{"compound": "tetragonal MgPd6Bi", "space_group": "P4/mmm", "method": "r2SCAN", "volume per atom [Å^3/atom]": 16.2}
{"compound": "monoclinic C17H20Br2O", "space_group": "P21", "method": "r2SCAN+rVV10", "volume per atom [Å^3/atom]": 9.7}
{"compound": "tetragonal MgHfCo2", "space_group": "P4/mmm", "method": "r2SCAN", "volume per atom [Å^3/atom]": 14.6}
{"compound": "cubic HfZrZn2", "space_group": "Fm-3m", "method": "r2SCAN", "volume per atom [Å^3/atom]": 18.0}
{"compound": "tetragonal CuC8H16S4I", "space_group": "I4", "method": "r2SCAN+rVV10", "volume per atom [Å^3/atom]": 10.6, "lab value": "volume = 11.01 Å³/atom (150 K, diffraction)"}
{"compound": "tetragonal Y2Pt5Cu2Zn", "space_group": "P4/mbm", "method": "r2SCAN", "volume per atom [Å^3/atom]": 16.5}
{"compound": "tetragonal La5AuZn4", "space_group": "P4/mmm", "method": "r2SCAN", "volume per atom [Å^3/atom]": 26.5}
{"compound": "monoclinic MnAlCl5", "space_group": "C2/c", "method": "r2SCAN+U+rVV10", "volume per atom [Å^3/atom]": 25.9}